Calculations on SnMn3 (#225) with r²SCAN yield a max. atomic moment of 3.98 μ_B, a saturation magnetisation μ_0M_s of 0.60 T, a magnitude of the spin polarisation of the Fermi-level density of states of 56 % and a lowest energy among non-FM spin configurations, referenced to FM of -154 meV per magnetic atom. In the lab, SnMn3 (hexagonal, AB-stacked breathing kagome, P63/mmc) shows an ordered moment of 3 μB (for Mn, neutron diffraction).

Calculations on ZrSiO4 (I41/amd) with HSE06 yield a calculated lowest direct bandgap of 6.73 eV.

Calculations on BaLi2Te2 (#139) with diffusion Monte Carlo on cohesion (with LDA's fixed nodes) yield a diffusion Monte Carlo cohesive energy of 3.59 eV atom⁻¹.

With r2SCAN+DMFT at 600 K with a fixed double counting, we obtain for Fe7Ga (I4/mmm) a spectral weight on magnetic ions normalised to the total at the poorer edge of the DMFT energy gap, assigned 0 if there is no gap or a broad band sets it of 0.00 % and an average long-lived magnetic moment of the Fe atoms from DMFT of 1.63 μ_B.

With r²SCAN, we obtain for FeTi5Sb2 (#140) a rigidity modulus of 60 GPa and a modulus of elasticity of 155 GPa.

Calculations on AlInTe3 (#9) with HSE06 yield an integrated molar absorption coefficient of the strongest IR line at the HSE06 level of 256 km/mol per formula unit, a volume-normalized sum of all IR mode intensities calculated with HSE06 of 6.51 km/mol per Å³, a fraction of the total IR intensity in the strongest line (HSE06) of 23 % and an ω_max(Γ) in HSE06 without LO-TO splitting of 351 1/cm.

With r²SCAN, we obtain for CrHfSi (#62) (without spin polarization) a rigidity modulus of 109 GPa and a modulus of elasticity of 273 GPa.

With r²SCAN, we obtain for Co4FeTh (#187) a mass density of 10.03 g/cc, an energy relative to competing phases of 90 meV/atom, an atomization energy per atom of 4.97 eV atom⁻¹ and a total density of states (TDOS) at E_F of 1.39 per eV per atom.